Pt2Sn3 (P63/mmc): theory against experiment

Lattice constant a: calculated: PBE 4.42 Å; PBEsol 4.355 Å; r²SCAN 4.369 Å | lab: 4.34 Å (D5_b (Pt2Sn3 type)); 4.33 Å; 4.335 Å (D5_b); 4.334 Å (hexagonal, X-ray diffraction)
Volume: calculated: r2SCAN+rVV10 21.32 Å³/atom; r²SCAN 21.6 Å³/atom; PBEsol 21.35 Å³/atom; PET-OMat-S (machine-learned potential) 22.35 Å³/atom; PET-OMAD-S (machine-learned potential) 21.3 Å³/atom; SevenNet-0 (machine-learned potential) 22.39 Å³/atom; PBE 22.33 Å³/atom; MACE-MPA-0 (machine-learned potential) 22.18 Å³/atom | lab: 21.08 Å³/atom (diffraction)
Lattice constant c: calculated: PBEsol 13 Å; r²SCAN 13.07 Å; PBE 13.2 Å | lab: 12.934 Å